DFT results

AsSc₂Sn in #166 by SevenNet-0 (machine-learned potential) => elastic stiffness constant C44 20.79 GPa, ν (Hill average) 0.398, longitudinal sound velocity v_l (polycrystalline) 4.375 km/s, polycrystalline shear wave velocity 1.798 km/s, θ_D from the mean sound velocity 213.3 K
HK₃O₄Se in #215 by SG4 => static k value 6.3
fcc iridium in #225, -0.8% biaxial strain in the (111) plane by vdW-DF2 => mean density of states in a window of roughly ±0.2 eV centred on E_F 1.134 states/eV per atom, average v_F 6.692 10⁵ m/s, direction-averaged Drude plasma frequency 9.706 eV, in-plane Drude plasma frequency 9.721 eV, ω_p ∥ c 9.674 eV, directionally averaged resistivity–mean free path product 3.898 10⁻¹⁶ Ω m²; vs lab value: Ir (Fm-3m): product of resistivity and mean free path 3.8 10⁻¹⁶ Ω m² (film, 295 K, by Fuchs' model, Fuchs-Sondheimer fit of resistivity against thickness)
BaHHgP in #129 by HSE (remark: doubtful: the gap is so narrow that the bands may be inverted) => hole eff. mass (directional harmonic avg.) 0.449 m_e
Hg₅MgSe₄Te₂ in #156 by LC-ωPBE => computed smallest direct gap 4.164 eV
AlScO3 in P21/m by GGA-PBEsol => static k value 16.5
S₄Se₂Ti₃ in #12, at 1 GPa by r2SCAN+D3(BJ) => lowest optical phonon frequency at Γ (imaginary shown as negative) 107.2 cm⁻¹
CuGeSn in #216 by revTPSS => mean atomic volume 18.7 Å^3/atom